Calculated properties

Task: estimate the r²SCAN result for CdSiBi2 (I-42d) (-2% uniaxial strain along [100]).
Answer: mean atomic volume 33.5 Å³/atom

Q: What does CHGNet 0.3.0 (machine-learned potential) give for orthorhombic ordered In0.4Al0.6As0.6P0.4 (Imm2, No. 44) (under 6 GPa)?
A: The mean atomic volume is 22.5 Å³/atom.

Task: estimate the GGA-PBEsol result for YNb2Ge2 (I4/mmm) (remark: doubtful).
Answer: Drude ħω_p (c-axis component) 2.995 eV

Q: What does PET-OMAD-S (machine-learned potential) give for hexagonal Mo2SnC (P-6m2, No. 187)?
A: The lowest zone-center optical phonon frequency (negative if imaginary) is 93.38 cm^-1.

Q: What does optB86b-vdW give for rhombohedral Zr2VW (R-3m, No. 166)?
A: The total magnetic moment per atom is 0.00 Bohr magnetons per atom.

Q: What does r²SCAN give for KInO2 (P63/mmc)?
A: The lowest zone-center optical phonon frequency (negative if imaginary) is 54.08 cm^-1, the relative permittivity εr (electronic contribution, averaged over directions) is 3.601, the n_avg (long-wavelength limit, mean over directions) is 1.898 and the birefringence (ne − no) is -0.164.

Task: estimate the LDA result for monoclinic Y2ScAlO6 (C2/m, No. 12).
Answer: mean atomic volume 10.9 Å³/atom

Q: What does AFQMC give for tetragonal magnesium sulfate (I-4, No. 82)?
A: The crystal binding energy relative to isolated atoms is 4.661 eV per atom.
When MgSO4 (phase not stated) is measured, the cohesive energy is 2708.1 kJ/mol (298 K).

Task: estimate the r²SCAN result for orthorhombic Al6PAs5 (C222, No. 21) (+1.5% isotropic strain within the (001) plane).
Answer: strain energy Es 3.756 meV/atom and mean in-plane stress (negative in compression) 1.763 GPa

Task: estimate the HSE result for triclinic ordered Mg0.5Hg0.5SnAs1.5P0.5 (P1, No. 1) ((001) in-plane biaxial strain of +2.25%, no out-of-plane cell relaxation).
Answer: calculated electronic band gap 0.41 eV

Task: estimate the r²SCAN result for cubic Mn3Sn (Pm-3m, No. 221) (remark: not the ground state).
Answer: mean atomic volume 16.6 Å³/atom
Experiment gives Mn3Sn (P63/mmc) a volume of 15.77 Å³/atom (diffraction).

Task: estimate the r²SCAN result for CuAgHgGeS4 (I-4) (remark: doubtful: the gap is so narrow that the bands may be inverted).
Answer: hole eff. mass (directional harmonic avg.) 0.203 m_0

Task: estimate the HSE result for MnNi2Al3 (P4/mmm) (remark: doubtful).
Answer: lowest zone-center optical phonon frequency (negative if imaginary) 136.0 cm^-1

Task: estimate the BLYP result for rhombohedral NaRuF6 (R-3, No. 148) (+1% isotropic strain within the (0001) plane).
Answer: calculated electronic band gap 1.12 eV

Q: What does LDA give for orthorhombic Sn2H3Br (Cmcm, No. 63)?
A: The calculated electronic band gap is 0.23 eV.

Task: estimate the SevenNet-0 (machine-learned potential) result for orthorhombic TiWSi2 (Pmn2_1, No. 31) (remark: without LO-TO splitting).
Answer: highest-frequency Γ mode without LO–TO splitting 382 cm^-1

Task: estimate the HSE result for cubic BaHfIrAl (F-43m, No. 216) (remark: doubtful: two programs disagree under PBEsol).
Answer: density 11.01 g/cm³

Q: What does PET-MAD-S 1.6+D3(BJ) (machine-learned potential) give for tetragonal PbSi4C5 (I-4m2, No. 119) (remark: without LO-TO splitting)?
A: The highest-frequency Γ mode without LO–TO splitting is 861 cm^-1.

Task: estimate the r²SCAN result for orthorhombic Ag2HgSiS4 (Pmn2_1, No. 31).
Answer: mean atomic volume 22.4 Å³/atom

Task: estimate the OFR2 result for rhombohedral Pb2CdSnTe4 (R3m, No. 160) (remark: doubtful: the gap is so narrow that the bands may be inverted).
Answer: hole eff. mass (directional harmonic avg.) 0.246 m_0

Task: estimate the r²SCAN result for Na2SrPbCl6 (R3) (on the lattice of Na2SrPbBr6).
Answer: static dielectric constant 13.7

Task: estimate the LDA result for CaMgZnAl (F-43m) (at 6 GPa) (remark: without LO-TO splitting).
Answer: highest-frequency Γ mode without LO–TO splitting 303 cm^-1

Q: What does r²SCAN give for WC-type tantalum carbide (P-6m2, No. 187) (remark: without LO-TO splitting)?
A: The highest-frequency Γ mode without LO–TO splitting is 502 cm^-1.

Task: estimate the vdW-DF2 result for tetragonal BaAu2Si2 (I4/mmm, No. 139).
Answer: single-crystal elastic constant C33 94.97 GPa, single-crystal elastic constant C44 33.96 GPa, Poisson's ratio from the Hill-averaged bulk and shear moduli 0.353, speed of sound (longitudinal, polycrystalline) 3.213 km s⁻¹, transverse elastic wave velocity in the polycrystal 1.533 km s⁻¹ and Debye temperature ΘD from the average sound velocity 177.2 K